Calculated properties

[DD-RSH-CAM] lanthanum oxyorthosilicate [P21/c], Ca_La (8-fold site), sublattice concentration 1/8 (remark: doubtful): calculated maximum gap around the Fermi energy = 4.442 eV [experiment: La2SiO5 (P21/c): optical gap = 4.94 eV (undoped, indirect Tauc plot, diffuse reflectance)]
[B1WC] B3Si [Imma], Ni_Si (site 1 of 2), sublattice concentration 1/8 (remark: doubtful): calculated maximum gap around the Fermi energy = 1.038 eV, calculated energy gap between occupied and unoccupied states = 1.038 eV [experiment: undoped B3Si (Imma): band gap = 2.0 eV (diffuse reflectance)]
[HSE06] ScGaAlN3 [Cmc21]: calculated maximum gap around the Fermi energy = 4.251 eV, calculated energy gap between occupied and unoccupied states = 4.251 eV
[DD-RSH-CAM] ordered In0.75Ga0.25Se0.25S0.75 [Pm], V_In^{0} (next to 1 In, 2 S and 1 Se), 32-atom simulation cell: calculated maximum gap around the Fermi energy = 1.308 eV, calculated energy gap between occupied and unoccupied states = 1.308 eV, total magnetic moment per cell = 1 Bohr magnetons, maximum local spin moment = 0.465 Bohr magnetons
[HSE06] Ga2SeTe2 [Cm], Sb_Te, sublattice concentration 1/14: calculated maximum gap around the Fermi energy = 1.608 eV, calculated energy gap between occupied and unoccupied states = 0.000 eV [experiment: undoped Ga2SeTe2 (defect zincblende, vacancies without long-range order, F-43m): band gap = 1.27 eV (optical transmission and reflectance)]
[r2SCAN] InGa4AlSb6 [Pm], Sn_Al, sublattice concentration 1/4: calculated maximum gap around the Fermi energy = 0.251 eV, calculated energy gap between occupied and unoccupied states = 0.000 eV
[DD-RSH-CAM] LaAl3O6 [C2/c], Y_La, sublattice concentration 1/4: calculated maximum gap around the Fermi energy = 7.836 eV, calculated energy gap between occupied and unoccupied states = 7.836 eV
[optB86b-vdW] Ga2AlPAs2 [C2], Pb_Ga (next to 3 As and 1 P), sublattice concentration 1/12: calculated maximum gap around the Fermi energy = 0.578 eV, calculated energy gap between occupied and unoccupied states = 0.000 eV
[r2SCAN] fergusonite YNbO4 [C2/c], Li substituting for Nb, 1 in 8: calculated maximum gap around the Fermi energy = 2.543 eV, calculated energy gap between occupied and unoccupied states = 1.335 eV [experiment: undoped YNbO4 (monoclinic fergusonite, C2/c): band gap = 4.56 eV (powder, 300 K, diffuse reflectance)]
[TPSSh] t-zirconium dioxide, Lu_Zr, sublattice concentration 1/8 (remark: doubtful: the moment doesn't fit the electron count, so bands are partly filled on this k-mesh): calculated maximum gap around the Fermi energy = 4.804 eV, calculated energy gap between occupied and unoccupied states = 0.000 eV, total magnetic moment per cell = 0.750 Bohr magnetons, maximum local spin moment = 0.049 Bohr magnetons [experiment: undoped ZrO2 (tetragonal, P42/nmc): band gap = 5.8 eV]
[HSE06] HfTi2SiO8 [P2]: calculated maximum gap around the Fermi energy = 4.178 eV, calculated energy gap between occupied and unoccupied states = 4.178 eV
[HSE06] Ga4Al3As6Sb [R3m]: calculated maximum gap around the Fermi energy = 0.733 eV, calculated energy gap between occupied and unoccupied states = 0.733 eV